DFT results

Y<sub>2</sub>SO<sub>6</sub> [P2<sub>1</sub>2<sub>1</sub>2<sub>1</sub>]
functional: DD-RSH-CAM with spin-orbit coupling
calculated band gap: 7.1 eV

KScS<sub>2</sub> [P6<sub>3</sub>/mmc]
functional: hybrid DFT (HSE06)
calculated band gap: 2.8 eV

In<sub>2</sub>AsP [P-4m2]
functional: hybrid DFT (HSE06)
calculated band gap: 0.9 eV

BaVO<sub>3</sub> [Pm-3m]
functional: DFT (r2SCAN)
net magnetic moment μ: 0.2 μB per atom

calcite LuBO3 [R-3c]
functional: G0W0 with spin-orbit coupling
calculated band gap: 7.9 eV

Zr3PbN [Cmcm]
functional: DFT (r2SCAN)
calculated band gap: 0.0 eV

WO(PO<sub>4</sub>) [Pna2<sub>1</sub>]
functional: r2SCAN+U
atomic volume: 14 Å³/atom
observed: volume = 13.67 Å³/atom (diffraction)

(001)-oriented GdV<sub>2</sub>O<sub>4</sub> surface [Pnma]
functional: DFT (r2SCAN)
surface energy γ: 1.7 J/m^2

CsYZnTe3 [Cmcm]
functional: AMSET without the carriers' screening of phonons (r2SCAN's bands fitted to HSE06's, with spin-orbit coupling)
fraction of hole scattering due to polar phonons in the pure crystal at 900 K: 98 %
thermoelectric power factor (PF) anisotropy ratio, best/worst axis, with hole doping optimized for the best axis (AMSET, T = 900 K): 10.1
p-type PF_max (AMSET, best axis, 900 K): 8.2 μW/(cm K²)
AMSET electrical conductivity at 900 K for a hole concentration of 10¹⁹ cm⁻³: 10 S/cm
μ<sub>p</sub> from AMSET at 900 K and 10¹⁹ holes/cm³: 6 cm²/Vs

Nb4NiGe [P4/mcc], (332) surface, no spin
functional: DFT (r2SCAN)
surface energy γ: 2.4 J/m^2

SrGa<sub>2</sub>Sb<sub>2</sub>O<sub>7</sub> [R32]
functional: G0W0 with the Bethe-Salpeter equation (from r2SCAN)
lowest direct exciton energy (G0W0+BSE): 4.75 eV
calculated binding energy of the exciton associated with the optical gap: 0.90 eV

Ga<sub>4</sub>Al<sub>2</sub>O<sub>9</sub> [C2/m]
functional: hybrid DFT (HSE06)
HSE06 maximum zone-center phonon frequency without the non-analytical term correction: 793 cm-1
integrated molar absorption coefficient of the strongest IR line at the HSE06 level: 2195 km/mol per formula unit
volume-normalised total infrared band strength at the HSE06 level: 68.86 km/mol per Å³
relative contribution of the most intense peak to the total infrared intensity at the HSE06 level: 21 %
strongest IR-active phonon frequency from the HSE06 hybrid functional: 583 cm-1

defect chalcopyrite ZnGa2S4 [I-4]
functional: r2SCAN+rVV10
mass density: 3.84 g/cc
formation energy with respect to competing phases: -32 meV atom⁻¹
cohesive energy E<sub>c</sub>: 3.76 eV/atom
observed: density = 3.8 g/cm³ (defect chalcopyrite, structure uncertain)

ZnAlSbTe [R3m]
functional: fully quasi-harmonic phonons in HSE06 (with r2SCAN's k-mesh correction)
average linear thermal expansion coefficient at 300 K (HSE06, full QHA): 7.1 ×10⁻⁶ K⁻¹

(10-11)-oriented MoSn<sub>2</sub> surface [P6<sub>2</sub>22]
functional: r2SCAN+rVV10
work function Φ: 4.3 eV

(10-13)-oriented LaAl<sub>2</sub>Si<sub>2</sub> surface [P-3m1]
functional: DFT (r2SCAN)
work function Φ: 4.1 eV

Cr<sub>2</sub>SiO<sub>4</sub> [Fddd]
functional: r2SCAN+U
atomic volume: 11 Å³/atom
observed: volume = 10.89 Å³/atom (diffraction)

ZrVCl<sub>6</sub> [P-31c]
functional: r2SCAN+U+rVV10
E<sub>f</sub>: -1.9 eV/atom

Pd<sub>3</sub>Pt<sub>2</sub> [I4/mmm], wavelength: 633, thickness: 10
functional: DFT (PBEsol)
b*: 4
C*: 4
fraction of incident solar radiation absorbed by a flat surface: 20 %
T<sub>vis</sub> (daylight, 10 nm thick film): 20 %
photon-energy span of the hyperbolic band: 0.00 eV
polarization contrast in reflectance at 633 nm: 0 points

NaGeBO4 [I-4], (101) surface
functional: DFT (r2SCAN)
remark: may be polar
surface energy γ: 1.0 J/m^2

Nb2RuB2 [P4/mnc]
functional: DFT (PBEsol)
E<sub>f</sub>: -0.7 eV/atom

Ge<sub>2</sub>Te<sub>3</sub> [P-31m], temperature: 300
functional: Boltzmann equation in PET-MAD, on a structure that the potential relaxed and DFT didn't
remark: without scattering by electrons
mean phonon thermal conductivity κ<sub>ph</sub> at 300 K from the Peierls-Boltzmann equation with a learned interatomic potential: 2.17 W/(m·K)
lattice thermal conductivity along the most conductive direction at 300 K from the Boltzmann transport equation with a machine-learned potential: 2.86 W/(m·K)
lattice thermal conductivity along the least conductive direction at 300 K (BTE, machine-learned potential): 0.80 W/(m·K)
anisotropy factor κ<sub>lat</sub>(max)/κ<sub>lat</sub>(min) at T = 300 K from the BTE with MLIP force constants: 3.59
average lattice thermal conductivity without isotope scattering at 300 K from the Boltzmann transport equation with a machine-learned interatomic potential: 2.19 W/(m·K)
lattice thermal conductivity along the a axis at 300 K from the Boltzmann transport equation with a machine learning interatomic potential: 2.86 W/(m·K)

CuMgInTe<sub>3</sub> [C222<sub>1</sub>]
functional: hybrid DFT (HSE06)
net magnetic moment μ: 0.0 μB per atom

Y<sub>3</sub>Mg<sub>2</sub>Pd<sub>3</sub> [P6<sub>3</sub>/mcm]
functional: DFT (r2SCAN)
electrical resistivity of a square nanowire 8 nm wide at 300 K (r2SCAN, with any SOC correction): 87.9 μΩ-cm
τ<sub>Drude</sub> (300 K, r2SCAN, SOC-corrected where applicable): 9.8 fs
phonon-limited resistivity at 77 K from the Ziman formula (r2SCAN, including any spin-orbit correction): 13.49 μΩ-cm
unscreened plasma frequency (r2SCAN, spin-orbit corrected where applicable): 2.70 eV
temperature coefficient of resistivity (TCR) due to electron-phonon scattering at 300 K: 0.348 % per K
ratio of worst-direction to best-direction resistivity in r2SCAN, after any SOC correction: 1.06

TaNiGe [Pnma]
functional: r2SCAN+rVV10
G: 87 GPa
Young's modulus E: 230 GPa

V2SnC MAX phase [P63/mmc]
functional: DFT (r2SCAN)
atomic volume: 14 Å³/atom

BaCu2Te2 [Pnma]
functional: r2SCAN+rVV10
bulk modulus: 55 GPa

(103)-oriented Fe<sub>4</sub>RhSi surface [P4/mmm]
functional: DFT (r2SCAN)
work function Φ: 4.7 eV

Pd5InAl2 [I4/mmm]
functional: DFT (PBEsol)
net magnetic moment μ: 0.0 μB per atom

MgPd<sub>2</sub>Sn<sub>2</sub> [P-3m1]
functional: DFT (r2SCAN)
average interband ε<sub>2</sub> from 800 to 2500 nm: 18.7
mean absorption cross section per unit volume of a small sphere in water at wavelengths from 700 to 1350 nm: 5.7 μm² per μm³
mean absorption cross section per unit volume of a small sphere in water at wavelengths from 400 to 700 nm: 14.4 μm² per μm³

spinel CdIn2O4 [Fd-3m]
functional: DFT (r2SCAN)
electronic part of the relative permittivity at the r²SCAN level: 4.38

LiVCl4 [P2/c]
functional: r2SCAN+rVV10
calculated band gap: 0.7 eV